Simulation summary

Formula	Space group	Case	Theory	Calculated Eg^dir [eV]	experimental value
monoclinic N₄Sc₂SnZn	Pm	-	LDA (VWN)	0.963	-
orthorhombic barium zincate (BaZnO₂)	Cmcm	-1.5% (001) biaxial strain	TASK	3.956	-
TlF	P4/nmm	at 0.5 GPa	DD-PBE0+SOC	4.106	-
rhombohedral Al₄AsP₂Sb	R3m	-	revM06	2.757	-
monoclinic Ge₂O₇ScY	C2	-	optB88-vdW	4.229	-
monoclinic BS₃Y	C2/m	-	LDA	1.715	-
rhombohedral sodium lutetium sulfide (NaLuS₂)	R3̄m	-	HSE06	4.306	-
orthorhombic Be₂Cd₂S₃Se	Amm2	at 2.5 GPa	GGA-PBEsol	1.568	-
Li2InO2F	P-3m1	-	DSH	6.226	-
rhombohedral Bi₂O₆PbTi	R3	-	GGA-PBEsol	2.322	-
trigonal HgS₂Sn	P3m1	-	LDA (VWN)	0.994	-
orthorhombic Ga₅P₂Sb₃	Imm2	-	HSE06	0.840	GaP0.40Sb0.60 (alloy, zinc blende, F-43m): band gap 1.04 eV (film, 300 K, spectroscopic ellipsometry)
full-Heusler AuBiSr₂	-	lattice parameters set to Sr₂AuSb values	TM	0.478	-
α-gallium(III) oxide	R3̄c	+4.5% axial strain in the [11̄00] direction	RS-DDH	5.170	unstrained Ga2O3 (α (corundum), R-3c): smallest direct gap 5.3 eV
orthorhombic PdRb₂S₂	Immm	-	rMGGAC	2.054	-
rhombohedral AuBrRb₂	R3̄m	-	LDA	2.999	-